| crystal | symmetry | system | method | remark | result | measured |
|---|---|---|---|---|---|---|
| W2S3Se | No. 10 | - | MACE-MPA-0+D3(BJ) (machine-learned potential) | - | B0 65 GPa | - |
| MgTl2Cl4 | No. 12 | - | SCAN | doubtful: it includes the strain energy of another functional's geometry | E_form -1.57 eV atom⁻¹ | - |
| AgSn2TeSe3 | No. 166 | neutral antisite Sn on the Se sublattice (SnSe), 28-atom cell, from the pure elements | PBEsol | - | E_f 0.93 eV | - |
| Sr2Mg2SiGe | P4mm | neutral Sr vacancy (next to 4 Ge, 4 Mg and 1 Si), 24-atom cell, from the pure elements | r2SCAN | - | E_f 2.70 eV | - |
| CsRb4I5 | No. 71 | substitutional Br impurity at the I site (BrI) (site 1 of 3), 1 in 15 | DSH | - | calculated widest band gap in the vicinity of the Fermi level 6.643 eV; calculated HOMO-LUMO energy gap ΔEHL 6.643 eV | - |
| MgPd2Cu | No. 225 | - | EAM (force field) | - | average volume per atom 15.9 Å3/atom | - |
| InAl3P2Sb2 | No. 160 | - | r2SCAN | - | E_form -0.38 eV atom⁻¹ | - |
| TaW4Mo | No. 11 | - | MACE-MPA-0 (machine-learned potential) | - | B0 342 GPa | - |
| Ag4CuZn5 | P4/mmm | (110) surface, 4.2 Å film | HISS | doubtful | DOS near EF (about ±0.2 eV) 0.249 states/eV per atom | - |
| (100) Al5NP3As surface | No. 44 | 7.5 Å film | rMS-RPBEl | - | E_vac − E_CBM 3.96 eV | - |
| Ge7Si2C3 | No. 8 | neutral C vacancy (VC) (site 3 of 3), 36-atom cell | r2SCAN | - | average outward relaxation of the first-neighbor shell around the defect -0.198 Å; largest displacement of a host atom 1.308 Å | - |
| LaCr4Se8 | No. 166 | - | PBEsol | - | DOS near EF (about ±0.4 eV) 0.412 states/eV per atom; spin polarization around the Fermi energy 86.36 %; maximum atom-resolved spin moment 2.796 μB | - |
| (110) AgBi3O4Br2 surface | No. 38 | 7.8 Å film | PBEsol | - | ionization energy 5.14 eV | - |
| MgTiTa | No. 129 | - | r2SCAN+SOC | - | E_form 0.06 eV atom⁻¹ | - |
| BaCo2N2 | I4/mcm | (101) surface, 7.5 Å film | WC | doubtful: it includes the strain energy of another functional's geometry | γ_surf 1.32 J/m2 | - |
| (100) Lu2Cu2In surface | No. 127 | 7.2 Å film | HSE06 | - | calculated Eg 0.00 eV | - |
| (110) TiVMoCo surface | No. 216 | 4.2 Å film | PBEsol | - | calculated Eg 0.00 eV | - |
| (110) TiTaMo2 surface | No. 99 | 11.1 Å film | LDA | - | DOS near EF (about ±0.2 eV) 1.029 states/eV per atom | - |
| Ti6W3CoNi2 | No. 65 | - | PBEsol | - | B0 189 GPa | - |
| (10-10) LaRhIn surface | No. 189 | 13.1 Å film | PET-OMat-S (machine-learned potential) | - | γ_surf 0.82 J/m2 | - |
| (001) La2NiAu2 surface | No. 12 | 10.5 Å film | PET-OMat-S (machine-learned potential) | - | γ_surf 0.68 J/m2 | - |
| β-BiNbO4 | - | substitutional Ag impurity at the Bi site (AgBi) (6-fold site), 1 in 4 | optB88-vdW | - | calculated widest band gap in the vicinity of the Fermi level 1.912 eV; calculated HOMO-LUMO energy gap ΔEHL 0.678 eV | undoped BiNbO4 (P-1): band gap 3.36 eV (powder, diffuse reflectance) |
| Bi2O2BrI | - | neutral antisite I on the Br sublattice (IBr) in a sheet, 24-atom cell, from the pure elements | r2SCAN | - | E_f 0.48 eV | - |
| Co2AlSi2 | C2/m | - | mBEEF | - | DOS near EF (about ±0.4 eV) 0.320 states/eV per atom | - |